Q: What does DFT-LDA give for Sn₃GeSe₄ [#6] (under uniaxial strain of -2.25% in the [010] direction, other dimensions fixed)?
A: The calculated smallest direct gap is 0.772 eV.

Task: estimate the r2SCAN meta-GGA result for Nb3W [Pm-3n] (remark: without LO-TO splitting).
Answer: top optical phonon 251 cm⁻¹

Task: estimate the HSE06 hybrid DFT result for ZrCdRb₂O₄ [#82] (lattice fixed to that of K₂CdZrO₄) (remark: doubtful: it relaxed to a cell whose proportions differ from the given one's by over 8%).
Answer: calculated band gap 4.39 eV

Task: estimate the MACE-MPA-0 (machine-learned potential) result for quaternary Heusler SnNiCoMn.
Answer: lowest optical phonon at the zone centre (negative if imaginary) 171.1 cm⁻¹

Q: What does r²SCAN+rVV10 give for Rh₂MoTi₃ [#123] (lattice fixed to that of Ti₃MoCu₂)?
A: The density of states within about 0.2 eV of the Fermi level is 0.641 states/eV per atom.

Q: What does PET-OMat-S (machine-learned potential) give for NaGeSb [#186] (under biaxial strain of +1% in the (0001) plane)?
A: The volume is 28.9 Å³ per atom.

Q: What does DFT (PBEsol) give for TiGe₃C₄ [#156]?
A: The hole mass (harmonic mean over directions) is 0.521 m_e, the shear modulus (Hill average) is 98.80 GPa, the Young's modulus (Hill average) is 250.1 GPa, the elastic constant C11 is 357.1 GPa and the elastic constant C12 is 100.8 GPa.

Task: estimate the r²SCAN+SOC result for Ga4BP4Sb [R3m].
Answer: energy of formation -0.18 eV per atom

Q: What does optB86b-vdW give for zinc oxide [#216] (under uniaxial strain of -2.4% in the [110] direction, other dimensions fixed)?
A: The lowest optical phonon at the zone centre (negative if imaginary) is 391.0 cm⁻¹.

Q: What does DFT-LDA give for CdNbCl₄ [#12]?
A: The density of states within about 0.2 eV of the Fermi level is 0.263 states/eV per atom.

Q: What does DFT (PBEsol) give for CdCu₂GeS₂Se₂ [#42]?
A: The lowest optical phonon at the zone centre (negative if imaginary) is 49.32 cm⁻¹, the mean lattice thermal conductivity at 300 K is 4.213 W/(m K) and the mean lattice thermal conductivity at 300 K with a single isotope of each element is 4.253 W/(m K).

Q: What does DFT-LDA give for GaCdSbTe [#160] (under biaxial strain of +1.5% in the (0001) plane) (remark: without LO-TO splitting)?
A: The top optical phonon is 202 cm⁻¹.

Q: What does MACE-MPA-0 (machine-learned potential) give for GaAl₂Ag₃Sc₃Li₃ [#44]?
A: The transverse speed of sound in a polycrystal is 2.667 km/s and the elastic Debye temperature is 344.0 K.

Task: estimate the HSE06 hybrid DFT result for NbTiVSi6 [Fmm2].
Answer: energy of formation -0.41 eV per atom

Task: estimate the DFT (PBEsol) result for Be4SO3 [Amm2].
Answer: mean electron mass 0.50 electron masses

Q: What does WC give for hexagonal close-packed titanium?
A: The density of states within about 0.2 eV of the Fermi level is 1.124 states/eV per atom, the mean Fermi velocity is 2.717 10⁵ m/s, the Drude plasma energy (mean over directions) is 3.940 eV, the Drude plasma energy (in the basal plane) is 3.913 eV, the Drude plasma energy (along c) is 3.992 eV and the resistivity times mean free path, ρλ (mean over directions) is 11.48 10⁻¹⁶ Ω m².
When Ti (P63/mmc) is measured, the plasma energy is 2.52 eV (Drude fit by eye to infrared optical constants).